PbSc3 [Pm-3m, No. 221] | HSE06 | calculated band gap 0.00 eV
Cd5HgS2Te4 [P3m1, No. 156] | r2SCAN+D4 | calculated band gap 0.35 eV
HfN6Y4Zr [C2/m, No. 12], -3.6% biaxial strain in the (001) plane | HSE06 | calculated band gap 0.00 eV
Sr2CaWO6 [I4/m] | HSE06@PBE | calculated band gap 4.90 eV [experimental value: Sr2CaWO6 (P21/c): optical gap 3.6 eV (at room temperature, from the onset of optical absorption)]
F6KTa [Fm-3m, No. 225] | HSE06 | calculated band gap 8.69 eV
La2Ru4ZnSn3 [P-4m2] | HSE12s+SOC | calculated band gap 0.00 eV
Ga2TaTi4V [I4/mmm, No. 139], +2% biaxial strain in the (001) plane | PBEsol+DMFT | calculated band gap 0.00 eV
CuRhTe4 [P2/m, No. 10] | PBEsol+SOC | calculated band gap 0.00 eV
CGaHf2 [R3m, No. 160] | HSEsol | calculated band gap 0.00 eV
Be2MgS4Zn [P-42m, No. 111], +2% biaxial strain in the (001) plane, other dimensions held | LDA | calculated band gap 3.02 eV
O2Te [Fdd2, No. 43] | TASK | calculated band gap 4.24 eV [experimental value: O2Te (amorphous): optical gap 3.79 eV (bulk glass)]
Zn4OTe3 [P-43m], +1.5% biaxial strain in the (001) plane | r2SCAN+SOC | calculated band gap 0.00 eV
YSc5N6 [P-3m1] | HSE12s+SOC | calculated band gap 1.01 eV
Li3BN2 [P42/mnm], at 10 GPa | HSE06 | calculated band gap 4.91 eV
HfO4Sn [P2/c, No. 13] | HLE16 | calculated band gap 4.00 eV
AsCu3S4 [P-43m, No. 215] | HSE12 (remark: doubtful) | calculated band gap 0.82 eV [experimental value: AsCu3S4 (Pmn21): band gap 1.36 eV]
BGe2Ru2Sr [P4/mmm, No. 123] | HISS | calculated band gap 0.00 eV
CdHgS3SeZn2 [Pm, No. 6], -1.2% biaxial strain in the (001) plane | GW (G0W0 from HSE06) | calculated band gap 1.85 eV
BaNNi2Si2 [I4/mmm, No. 139] | HSE06 | calculated band gap 0.00 eV
LaO6TaTi [P-31c, No. 163], +1% biaxial strain in the (0001) plane, other dimensions held | DD-PBE0 | calculated band gap 5.68 eV
kesterite Cu2S4SnZn, +3% uniaxial strain along [001] | r2SCAN+SOC | calculated band gap 0.45 eV
CdMg3Te4 [P-43m, No. 215] | Hartree-Fock | calculated band gap 8.35 eV [experimental value: CdMg3Te4 (alloy, F-43m): band gap 2.8 eV (film)]
Mo4Si2CN [P-3m1] | HISS | calculated band gap 0.00 eV
Te4VW [R3m, No. 160] | TM | calculated band gap 0.00 eV
AuCu2Sn [I-4m2, No. 119] | HSE06 | calculated band gap 0.00 eV
CuRh2Zn [I-4m2, No. 119], on the lattice of IrRh2Zn | HSE06 | calculated band gap 0.00 eV
Cd3SSeTe [Imm2, No. 44], on the lattice of Hg3SSeTe | r2SCAN0 | calculated band gap 2.24 eV
Ba2PtSr3 [C2/m, No. 12] | HISS | calculated band gap 0.00 eV
Bi2Mg2Sr [I4/mmm, No. 139], +1% biaxial strain in the (001) plane | QSGW | calculated band gap 0.38 eV
cubic Laves phase Co2Nb, +1% uniaxial strain along [111] | LDA | calculated band gap 0.00 eV [experimental value: unstrained Co2Nb (MgCu2 type, Fd-3m): band gap 0 eV (a metal, no gap)]
Mg2Al2S3Te2 [P-3m1], at 3 GPa | HSE06+D3 | calculated band gap 2.78 eV
Cu3GaLa2O6 [C2/m, No. 12] | HSE06 | calculated band gap 3.38 eV